Calculated properties

* GeMgPb2Te4 in Cmmm, No. 65, at 6 GPa: r2SCAN meta-GGA calculated band gap 0.00 eV
* perovskite O3SnSr in Pnma, No. 62, +3.6% shear strain between [001] and [010]: evGW0@r2SCAN calculated band gap 4.14 eV; vs observed: unstrained O3SnSr (Pnma): band gap = 3.9 eV (powder, 295 K, UV-Vis-NIR reflectance)
* Fe13Ge3 in Pm-3m, +0.75% uniaxial strain along [110]: DFT (PBEsol) calculated band gap 0.00 eV
* Mo8Ni in I4/mmm, on the lattice of V8Ni: BLYP calculated band gap 0.00 eV
* Al2Ga2N3P in Cm, No. 8, +1% uniaxial strain along [001]: DFT (PBEsol) calculated band gap 0.00 eV
* Cu6TaTe8V in P-4m2, No. 115, +1% biaxial strain in the (110) plane: TASK calculated band gap 0.99 eV
* Co2Mo4Ta3 in P-3m1, No. 164, on the lattice of Ta3W2Mo4: optPBE-vdW calculated band gap 0.00 eV
* La6Pb2Sn in Amm2, No. 38, on the lattice of La6GePb2: HSE06 hybrid DFT calculated band gap 0.00 eV
* ZnGa2S4 in Fd-3m: HSE12 calculated band gap 2.64 eV
* Ca3Hf2S7 in I4/mmm, No. 139, on the lattice of Ca3Hf2Se7: DFT (PBEsol) calculated band gap 0.44 eV
* CaCl6KNaSr in R3, No. 146, on the lattice of KNaSrCaBr6: CAM-B3LYP calculated band gap 9.03 eV
* AgBaHfNaS4 in P-42_1m, No. 113: optB88-vdW calculated band gap 1.74 eV
* ReS4Se4W3 in Imm2, No. 44: r2SCAN+SOC calculated band gap 0.00 eV
* rock-salt ZrN in Fm-3m: HSE06 hybrid DFT calculated band gap 0.00 eV; vs observed: band gap = 0 eV (NaCl type, a metal, no gap)
* F6IrNa2 in P-31m, No. 162: HISS calculated band gap 3.28 eV
* C3H9ClSi in P2_1/m, No. 11: BLYP+D3 calculated band gap 6.06 eV
* marcasite FeS2 in Pnnm: HSE06 hybrid DFT calculated band gap 2.32 eV
* Ba9Ge4O in I4/m, No. 87, +1% uniaxial strain along [001]: optPBE-vdW (remark: doubtful: the gap is so narrow that the bands may be crossed or inverted) calculated band gap 0.06 eV
* LaNiTi in Pnma, No. 62: HSE12s calculated band gap 0.00 eV
* CoGaRuTa in F-43m, No. 216, -1% biaxial strain in the (111) plane: HSE06 hybrid DFT calculated band gap 0.00 eV
* AlCu2InSe4 in Aem2, No. 39: AM05 calculated band gap 0.00 eV
* Sc2GaAlN4 in I-4, +3% uniaxial strain along [110]: GW (G0W0@HSE06) calculated band gap 4.22 eV
* Al3Ni2Rh in P3m1, No. 156: DFT (PBEsol) calculated band gap 0.00 eV
* BaAlCuS3 in Cmcm: HSE06 hybrid DFT calculated band gap 1.74 eV